Computed values

compound & space group & method & result & experimental value \\
\hline
ferroelectric LiNbO3 & R3c & DFT (r2SCAN) & lattice parameter along the a axis 5.138 Å; cell parameter along the c axis 13.885 Å & a = 5.148, c = 13.863 Å (trigonal, 298 K) \\
rock-salt potassium bromide & - & revPBE & lattice parameter along the a axis 6.892 Å & a = 6.6 Å (NaCl type, 298 K) \\
manganese bromide (MnBr$_{2}$) & P$\bar{3}$m1 & r2SCAN0 & lattice parameter along the a axis 3.885 Å; cell parameter along the c axis 6.529 Å & a = 3.869 Å (CdI2 type) \\
hexagonal perovskite Ba$_{5}$O$_{15}$Ta$_{4}$ & - & rVV10 & lattice parameter along the a axis 5.857 Å; cell parameter along the c axis 11.935 Å & a = 5.789, c = 11.82 Å (298 K, powder X-ray diffraction) \\
tetragonal silver thiogallate & - & hybrid DFT (HSE06) & lattice parameter along the a axis 5.763 Å; cell parameter along the c axis 10.443 Å & a = 5.755, c = 10.28 Å (chalcopyrite, 298 K) \\
D023 ZrAl3 & I4/mmm & rev-vdW-DF2 & lattice parameter along the a axis 4.004 Å; cell parameter along the c axis 17.284 Å & a = 4.01, c = 17.3 Å (D0_23) \\
thorium oxyselenide (ThOSe) & P4/nmm & DFT-PBEsol & lattice parameter along the a axis 4.000 Å; cell parameter along the c axis 6.993 Å & a = 4.04, c = 7.02 Å (PbFCl type) \\
orthorhombic B$_{3}$Ni$_{4}$ & - & optB86b-vdW & lattice parameter along the a axis 11.912 Å; length of lattice vector b 2.994 Å; cell parameter along the c axis 6.550 Å & a = 11.954, b = 2.982, c = 6.568 Å (diffraction, on the paper's own axes) \\
Ca3Ga3TaSi2O14 & P321 & revPBE & lattice parameter along the a axis 8.291 Å; cell parameter along the c axis 5.058 Å & a = 8.11, c = 4.983 Å (single crystal, single-crystal X-ray diffraction) \\
In4(P2S6)3 & P21/c & PBE+D3 & lattice parameter along the a axis 6.771 Å; length of lattice vector b 10.520 Å; cell parameter along the c axis 18.195 Å; lattice angle β 107.46 ° & - \\
GaZr$_{2}$ & I4/mcm & PBE+D3 & lattice parameter along the a axis 6.625 Å; cell parameter along the c axis 5.395 Å & a = 6.712, c = 5.443 Å (CuAl2 type) \\
AuITe & P2$_{1}$/c & BEEF-vdW & lattice parameter along the a axis 8.031 Å; length of lattice vector b 7.893 Å; cell parameter along the c axis 7.457 Å; lattice angle β 107.58 ° & a = 7.313, b = 7.624, c = 7.255 Å (crystal structure determination, on the paper's own axes) \\
rhodochrosite (MnCO3) & R-3c & rev-vdW-DF2 & lattice parameter along the a axis 4.778 Å; cell parameter along the c axis 15.475 Å & a = 4.777, c = 15.664 Å (calcite type (rhodochrosite), 299 K, X-ray diffraction) \\
L12 HfRh$_{3}$ & - & optB88-vdW & lattice parameter along the a axis 3.940 Å & a = 3.912 Å (experimental value quoted from earlier work) \\
B$_{10}$Ba$_{2}$O$_{17}$ & P$\bar{1}$ & vdW-DF3-opt2 & lattice parameter along the a axis 6.720 Å; length of lattice vector b 9.818 Å; cell parameter along the c axis 9.982 Å; α 77.19 °; lattice angle β 83.36 °; γ 73.68 ° & - \\
ZnCr2Se4 & Fd-3m & r2SCAN+rVV10 & lattice parameter along the a axis 10.491 Å & a = 10.443 Å (cubic) \\